{"formula": "barium gold arsenide (Ba₂Au₅As₃)", "sg": "C222", "xc": "HSE03", "electronic density of states near the Fermi level (within about 0.4 eV) [states/eV per atom]": 0.277}
{"formula": "thortveitite-type In2Ge2O7", "sg": "C2/m", "case": "Ag substituting for In, 1 in 6", "xc": "PET-OMAD-S (machine-learned potential)", "substitutional energy [eV]": 5.31}
{"formula": "intermetallic Pd₄In₃Al", "sg": "P4/mmm", "case": "(110) facet, 6.6 Å film", "xc": "HSE12", "remark": "doubtful: it includes the strain energy of another functional's geometry", "surface energy per unit area [J m-2]": 1.07}
{"formula": "MgPb₂S₂Se", "sg": "P3m1", "case": "(11-20) facet, 10.1 Å film", "xc": "PET-OMat-S (machine-learned potential)", "surface energy per unit area [J m-2]": 0.40}
{"formula": "rhodium germanide (Rh₅Ge₃)", "sg": "Pbam", "case": "(100) facet, 5.4 Å film", "xc": "HSE", "calculated electronic band gap [eV]": 0.00, "experiment": "bulk Rh5Ge3 (Pbam): band gap = 0 eV (a metal, no gap)"}
{"formula": "intermetallic LaGa₃", "sg": "C2/m", "xc": "r2SCAN+D4", "E_form [eV atom⁻¹]": -0.69}
{"formula": "intermetallic NiPt₃Cu₁₂", "sg": "Im-3m", "xc": "r²SCAN", "electronic density of states near the Fermi level (within about 0.4 eV) [states/eV per atom]": 0.516, "mixing enthalpy with respect to Pm-3m PtCu₃ and Pm-3m NiCu₃ [meV per atom]": 6.104}
{"formula": "SnS", "sg": "I4/m", "case": "(100) surface, 16.6 Å film", "xc": "r²SCAN", "ionization energy [eV]": 5.35, "experiment": "SnS (Pnma): ionisation energy = 4.71 eV (single crystal, (100) face, XPS valence band edge and secondary electron cutoff)"}
{"formula": "CaZn", "sg": "R-3m", "case": "Li substituting for Zn, 1 in 14", "xc": "HSE", "substitutional energy [eV]": 0.71}
{"formula": "intermetallic NiAlSn", "sg": "F-43m", "case": "neutral Ni vacancy, 24-atom cell, from the pure elements", "xc": "PET-OMat-S (machine-learned potential)", "E_form [eV]": 1.40}
{"formula": "intermetallic BaAgAlGa₂", "sg": "C2", "xc": "SevenNet-l3i5 (machine-learned potential)", "mean atomic volume [Å³ per atom]": 23.4}
{"formula": "Cs2Li2ZrSe4", "sg": "C222", "case": "As substituting for Se, 1 in 16", "xc": "r²SCAN", "substitutional energy [eV]": 2.65}